formula & space group & system & method & remark & result & expt. \\
\hline
BiMg₂O₄ & P222₁ & - & DFT (r2SCAN) & - & formation energy -2.08 eV atom⁻¹ & - \\
NaCl-type stannous selenide & - & - & r²SCAN+rVV10 & - & K0 56 GPa & SnSe (alpha-SnSe, GeS type, orthorhombic Pnma): bulk modulus 31.1 GPa (synchrotron powder XRD in DAC) \\
Mo₆AlGe & P4̄m2 & neutral vacant molybdenum site, Mo-rich growth conditions & DFT (r2SCAN) & - & E_f 2.10 eV & - \\
MgGa₂GeN₄ & Pmn2₁ & wavelength: 589 & HSE06 with independent particles & - & optical absorption coefficient at 589 nm (HSE06 bands) 0 per μm; electronic contribution to the relative permittivity from HSE06 bands at the independent-particle level 4.48; Abbe value based on the HSE06 electronic structure 29.2 & - \\
dicalcium germanate & Pnma & - & DFT (r2SCAN) & - & separation between the STH level and the top of the valence band 2.05 eV; EST (hole) 0.78 eV & - \\
ordered CsLiPSe₃ & C2/m & - & DFT (r2SCAN) & - & ρ 3.60 g/cm3; decomposition energy ΔEd (compound minus competing phases) 15 meV/atom; cohesive energy Ec 3.13 eV atom⁻¹ & - \\
Mg₂Ge₃O₈ & P6₃mc & - & G0W0 with the Bethe-Salpeter equation (from r²SCAN) & - & calculated optical bandgap at the G0W0/BSE level 5.41 eV; lowest direct excitonic transition energy from G₀W₀ and the Bethe–Salpeter equation 5.45 eV; calculated exciton binding energy included in the optical gap 0.43 eV & - \\
Sr₁₀MnRu₄O₂₀ & I4/m & - & DFT (r2SCAN) & the magnetic order is undecided & net magnetization 0.37 μB per atom & - \\
soda niter (NaNO₃) & - & - & DFT (r2SCAN) & - & K0 32 GPa & bulk modulus 25.8 GPa (static compression) \\
Sc₄TiN₄ & I4/m & (001) facet & DFT (r2SCAN) & on (001), next to Sc and Ti & E_ads(dissociated H₂, adjacent fragments, r2SCAN) -1.46 eV & - \\
ordered Ta₀.₅Nb₀.₅C & R3̄m & - & DFT (r2SCAN) & - & ρ 11.06 g/cm3; decomposition energy ΔEd (compound minus competing phases) 18 meV/atom; cohesive energy Ec 8.07 eV atom⁻¹; total DOS at the Fermi energy 0.33 per eV per atom & - \\
ordered Hf₀.₂₅Zr₀.₇₅N & R3̄m & - & DFT-PBEsol & - & rigidity modulus 162 GPa; modulus of elasticity 406 GPa & - \\
Pd₂PtCd & Cmmm & - & DFT (r2SCAN) & - & mean atomic volume 15.8 Å³ per atom & - \\
Ca₁₆MnSi₇O₃₂ & P1 & - & DFT (r2SCAN) & - & K0 107 GPa & - \\
CaTaO₄ & P1̄ & - & r²SCAN+rVV10 & - & formation energy -3.01 eV atom⁻¹ & - \\
layered perovskite Sr₂MoO₄ & I4/mmm & - & DFT (r2SCAN) & - & K0 145 GPa & - \\
Y₄TaN₅ & I4 & - & DFT (r2SCAN) & - & mean atomic volume 13.7 Å³ per atom & - \\
MoNiB₂ & Pnma & (210) facet, ISPIN = 1 & DFT (r2SCAN) & - & surface energy per unit area 2.52 J/m2 & - \\
NiIn₇V₈O₃₂ & C2/m & - & hybrid DFT (HSE06) & - & mean atomic volume 13.3 Å³ per atom & - \\
TiZnAl2 & P4/mmm & (212) surface & r²SCAN+rVV10 & - & workfunction 4.32 eV & - \\
Ag2SnTe2S & Cc & - & DFT (r2SCAN) & - & K0 41 GPa & - \\
Rh₂HfSn & I4/mmm & (100) facet & DFT (r2SCAN) & - & surface energy per unit area 1.76 J/m2 & - \\
ordered In₀.₁₂₅Ga₀.₈₇₅Sb & F4̄3m & - & a search for surface states (r²SCAN+rVV10) & - & calculated intrusion of empty surface bands into the bulk gap 0.00 eV; calculated extension of filled surface states into the gap from the valence band edge 0.00 eV; calculated portion of the bandgap spanned by surface states 0.00 eV & - \\
RhHf₇O₁₆ & P1 & - & DFT (r2SCAN) & - & formation energy -3.36 eV atom⁻¹ & - \\